DFT results

According to DFT (r2SCAN), trigonal Y2O2Te (P-3m1, #164) has a cell volume per atom of 19 Å^3/atom.
At the r²SCAN+U level, monoclinic CuMnCl3 (C2/c, #15) shows a largest atomic magnetic moment of 4.48 μB, a volume magnetization μ0M of 0.00 T and a FM stabilisation energy against the most favourable competing order of -1 meV per magnetic atom.
At the r²SCAN+DMFT at 600 K with a fixed double counting level, TiFeNi6 (P4/mmm) (double counting: fixed, kelvin: 600) shows a magnetic-ion share of the DMFT DOS at the gap edge where that share is smaller (0 if gapless or if a wide band sets the gap) of 0.00 %.
According to DFT (r2SCAN), tetragonal ordered Hg0.25Zn0.75Te (I-42m, #121) has a formation energy from the elements of -0.5 eV per atom.
At the DFT (r2SCAN) level, the (041) facet of orthorhombic Sc5Co (Cmcm, #63) shows a surface energy γ of 1.2 J/m².
According to DFT (r2SCAN), orthorhombic Mn5GeSi2 (Amm2, #38) has a K0 of 141 GPa.
At the r²SCAN+U level, orthorhombic Ca2VO4 (Pbam, #55) (remark: the magnetic order is undecided) shows a largest atomic magnetic moment of 0.80 μB, a volume magnetization μ0M of 0.14 T and a FM stabilisation energy against the most favourable competing order of 0.0 meV per magnetic atom.
At the DFT (r2SCAN) level, hexagonal V2AlN (P6_3/mmc, #194) shows a shear modulus G of 134 GPa and a Young's modulus of 318 GPa.
According to PBEsol+DMFT at 600 K, paramagnetic, monoclinic ZrV3O9 (C2, #5) (double counting: following, bands: pbesol, kelvin: 600) has a DMFT band gap in the paramagnetic phase of 1.06 eV, a largest long-lived local moment along one axis in paramagnetic DMFT of 0.97 μB and a largest equal-time local moment along one axis in DMFT of 1.61 μB.
At the DFT (r2SCAN) level, the (001) facet of anti-Ruddlesden-Popper Ba4Sb2O shows an E_vac − E_VBM of 3.0 eV.
According to DFT (r2SCAN), cubic In3CrO6 (Ia-3, #206) has a shear modulus G of 74 GPa and a Young's modulus of 194 GPa.
According to DFT (r2SCAN), the (110) facet of cubic MnNi7 (Fm-3m, #225) has a vacuum work function of 4.5 eV.
According to DFT (r2SCAN), the (221) surface of L12 Cu3Au (Pm-3m) has a vacuum work function of 4.7 eV.
According to r²SCAN+DMFT at 600 K with a fixed double counting, tetragonal Ti5Pd4P4 (I4/m, #87) has a magnetic-ion share of the DMFT DOS at the gap edge where that share is smaller (0 if gapless or if a wide band sets the gap) of 0.00 %.
At the hybrid DFT (HSE06) level, cubic Ba2InOsO6 (Fm-3m, #225) shows a largest atomic magnetic moment of 1.42 μB, a volume magnetization μ0M of 0.00 T and a FM stabilisation energy against the most favourable competing order of -22 meV per magnetic atom.
At the DFT (r2SCAN) level, the (121) surface of Ni3B (Pnma) (no spin) shows a vacuum work function of 5.1 eV.
According to OFR2, A15 Ti3Pd has a formation energy from the elements of -0.3 eV per atom.
According to r²SCAN+U, NiTeO3 (Pnma) has a shear modulus G of 66 GPa and a Young's modulus of 166 GPa.
Measurements on Ti5Te4 (I4/m) find a volume of 21.65 Å³/atom (diffraction). At the DFT (r2SCAN) level, Ti5Te4 (I4/m) shows a cell volume per atom of 23 Å^3/atom.
At the PBEsol+DMFT at 600 K with a fixed double counting, paramagnetic level, ScTcGa (Imma) shows a DMFT gap in the paramagnetic phase of 0.0 eV, a ratio of the DMFT effective mass to the band mass of 1.10, a linear specific-heat coefficient γ (DMFT, per f.u.) of 5.9 mJ/(mol K²), a largest equal-time local moment along one axis in DMFT of 1.71 μB and a largest long-lived local moment along one axis in paramagnetic DMFT of 0.10 μB.
At the the RPA on the bulk modulus (on r²SCAN's orbitals) level, tetragonal MoZnAl2 (I4/mmm, #139) shows a RPA bulk modulus of 141 GPa.
At the DFT (r2SCAN) level, hexagonal Rh2Al5 (P6_3/mmc, #194) shows a crystallographic density Dx of 5.35 g cm⁻³, a ΔE vs. competing phases of -34 meV per atom, an atomization energy per atom of 4.92 eV per atom and a Fermi-level density of states of 0.08 per eV per atom.
Experimentally, BaIBr (Pnma) has a band gap of 5.58 eV (measured exciton peak). According to hybrid DFT (HSE06), BaIBr (Pnma) has a theoretical bandgap of 4.4 eV.
At the AFQMC on cohesion (against r²SCAN) level, BiAsO4 (I41/a) shows an AFQMC correction to the cohesive energy of 0.09 eV per atom.